First-principles data

DFT (r2SCAN) run on L12 scandium trialuminide finished: shear elastic modulus = 80 GPa, Young's modulus = 188 GPa [expt.: shear modulus = 68 GPa, Young's modulus = 166 GPa (295 K)]
DFT (r2SCAN) run on yttrium gallium garnet (YGG) finished: shear elastic modulus = 90 GPa, Young's modulus = 230 GPa [expt.: shear modulus = 92 GPa (garnet, single crystal, average from measured elastic constants, Brillouin scattering), Young's modulus = 235 GPa (garnet, single crystal, average from measured elastic constants, Brillouin scattering)]
r²SCAN+rVV10 run on HoMoO4Cl (C2/m) finished: shear elastic modulus = 22 GPa, Young's modulus = 62 GPa
DFT (r2SCAN) run on Al₅Sr₂Ba (P6₃/mmc, hexagonal) finished: shear elastic modulus = 30 GPa, Young's modulus = 72 GPa
DFT (r2SCAN) run on Re₂La₃O₁₀ (C2/m, monoclinic) finished: shear elastic modulus = 57 GPa, Young's modulus = 150 GPa
DFT (r2SCAN) run on Ga₂Rh₃Ca (P6/mmm, hexagonal) finished: shear elastic modulus = 66 GPa, Young's modulus = 172 GPa
DFT (r2SCAN) run on RuMgSb (P4/nmm, tetragonal) finished: shear elastic modulus = 43 GPa, Young's modulus = 112 GPa
r²SCAN+rVV10 run on lanthanum stannate pyrochlore finished: shear elastic modulus = 87 GPa, Young's modulus = 223 GPa
DFT (r2SCAN) run on NaKO (P4/nmm, tetragonal) finished: shear elastic modulus = 19 GPa, Young's modulus = 50 GPa
DFT (r2SCAN) run on Ta₂Ti₃C₄ (C2/m, monoclinic) finished: shear elastic modulus = 155 GPa, Young's modulus = 381 GPa
DFT (r2SCAN) run on Zn₆AgLi (Pmm2, orthorhombic) finished: shear elastic modulus = 43 GPa, Young's modulus = 110 GPa
DFT (r2SCAN) run on TlLi₃Cl₆ (C2/m, monoclinic) finished: shear elastic modulus = 12 GPa, Young's modulus = 30 GPa
r²SCAN+rVV10 run on TlZr₃S (Cmcm, orthorhombic) finished: shear elastic modulus = 40 GPa, Young's modulus = 109 GPa
r²SCAN+rVV10 run on ZnRbAs (P6̄m2, hexagonal) finished: shear elastic modulus = 25 GPa, Young's modulus = 62 GPa
DFT (r2SCAN) run on V₂SiO₅ (I4₁/amd, tetragonal) finished: shear elastic modulus = 72 GPa, Young's modulus = 194 GPa
DFT (r2SCAN) run on Pd₇Mn (Fm3̄m, cubic) finished: shear elastic modulus = 58 GPa, Young's modulus = 157 GPa